First-principles data

WTa2HfO10 (P4, no. 75), in the HfV2WO10 lattice; PBEsol+U; theoretical bandgap energy 1.79 eV
C11b Cr2Al (I4/mmm), +2% uniaxial strain along [100]; DFT-HSE06 (remark: without LO-TO splitting); ω_max(Γ) 433 cm^-1
Zn3CaS2Se2 (R3m, no. 160); DFT-PBEsol; volume per atom 23.0 Å³/atom
ZnRh5 (Cmmm, no. 65); SCAN+rVV10; electronic density of states near the Fermi level (within about 0.2 eV) 1.230 states/eV per atom
IrCoNbSi2 (I-4m2, no. 119); HSE12 (remark: doubtful: the cells may be in different spin or electronic states, so their differences needn't come from the stated change); electronic density of states near the Fermi level (within about 0.2 eV) 0.271 states/eV per atom
Rb4SSe (P4/mmm, no. 123); DFT-PBEsol; total (electronic + ionic) dielectric constant 6.3
cobalt digermanide (Fm-3m, no. 225), in the CoSi2 lattice; DFT (LDA) (remark: without LO-TO splitting); ω_max(Γ) 310 cm^-1
Cu2LuBaGe2 (P-3m1, no. 164); PET-OMat-S (machine-learned potential); K_0 64 GPa
RbCs3Te2 (P-4m2, no. 115), +0.75% (001) biaxial strain; PET-OMat-S (machine-learned potential); energy difference ΔE with respect to the unstrained lattice 0.401 meV atom⁻¹; mean biaxial stress (tension positive) 0.143 GPa
2H-SnS2 (P-3m1); PBEsol+D3; theoretical bandgap energy 1.34 eV; vs measured: band gap = 2.2 eV (CdI2 type, berndtite)
WZ indium(III) phosphide, uniaxial [1-100] strain of -0.75%; SCAN+rVV10; theoretical E_g (direct) 1.060 eV; vs measured: InP (P63mc): band gap = 1.42 eV (nanostructure, 300 K, photoluminescence)
Ti3WSSe7 (P3m1, no. 156); rev-vdW-DF2; electronic density of states near the Fermi level (within about 0.4 eV) 0.397 states/eV per atom